{"compound": "Ga₃SiCN₃", "space_group": "Pm, No. 6", "method": "the study of doping limits (r2SCAN, against HSE06's band edges)", "n-type doping limit below the conduction-band bottom [eV]": 0.93, "p-type doping limit above the valence-band top [eV]": 2.14, "higher doping limit [eV]": 2.14}
{"compound": "orthorhombic MgSiN2", "space_group": "Pna21", "system": "interstitial Zn", "method": "DFT (r2SCAN)", "binding energy of one added Zn atom [eV]": -7.19, "voltage for one added Zn atom [V]": -3.59, "volume that one added Zn atom takes up [Å³]": 18.2, "change of the cell's net moment with one Zn atom added [μB]": 0.00}
{"compound": "dysprosium oxymolybdate(421̄) slab", "space_group": "C2/c, No. 15", "method": "DFT (r2SCAN)", "surface energy [J/m2]": 0.9}
{"compound": "HoHCl2", "space_group": "P63/mmc", "method": "r2SCAN+rVV10", "remark": "4f moments left out", "net magnetic moment [μB/atom]": 0.0}
{"compound": "BiMg₈Sc₁₅O₃₂", "space_group": "R3̄m, No. 166", "system": "NSP calculation", "method": "r2SCAN0", "density [g/cm³]": 3.92}
{"compound": "Bi5Se5S2", "space_group": "C2/m", "method": "r2SCAN+rVV10", "volume [Å³/atom]": 28}
{"compound": "TaMn₂", "space_group": "Cm, No. 8", "system": "NSP calculation", "method": "DFT (r2SCAN)", "volume [Å³/atom]": 13, "measured": "TaMn2 (P63/mmc): volume 13.26 Å³/atom (diffraction)"}
{"compound": "TbTiTaO₆", "space_group": "Pna2₁, No. 33", "method": "hybrid DFT (HSE06)", "volume [Å³/atom]": 12}
{"compound": "MgHg₂CdTe₄", "space_group": "I4̄2m, No. 121", "method": "the study of doping limits (r2SCAN, against HSE06's band edges)", "n-type doping limit below the conduction-band bottom [eV]": -0.24, "p-type doping limit above the valence-band top [eV]": 0.05}
{"compound": "SnO(SO₄)", "space_group": "C2/c, No. 15", "method": "DFT (r2SCAN)", "density [g/cm³]": 4.15, "energy above competing phases [meV/atom]": 24, "cohesive energy [eV/atom]": 4.43}
{"compound": "Li17Ag3Sn6", "space_group": "P31m", "method": "r2SCAN+rVV10", "net magnetic moment [μB/atom]": 0.0}
{"compound": "Al₃O₃N", "space_group": "R3̄m, No. 166", "system": "Bᵢ", "method": "DFT (r2SCAN)", "binding energy of one added B atom [eV]": -6.60, "volume that one added B atom takes up [Å³]": 16.8, "change of the cell's net moment with one B atom added [μB]": 1}
{"compound": "Cu3TaS4", "space_group": "I-42m", "method": "hybrid DFT (HSE06)", "calculated band gap [eV]": 1.5, "measured": "Cu3TaS4 (P-43m): optical gap 2.7 eV (at an unstated temperature, by optical absorption)"}
{"compound": "Nd₃NSe₃(001) slab", "space_group": "Pnma, No. 62", "method": "r2SCAN+D4", "surface energy [J/m2]": 0.5}
{"compound": "NaY(SeO₄)₂", "space_group": "I4̄, No. 82", "method": "DFT (r2SCAN)", "density [g/cm³]": 4.60, "energy above competing phases [meV/atom]": -13, "cohesive energy [eV/atom]": 4.42}
{"compound": "CdAu₂GeTe₂Se₂", "space_group": "C2, No. 5", "method": "hybrid DFT (HSE06)", "calculated least direct gap [eV]": 1.86}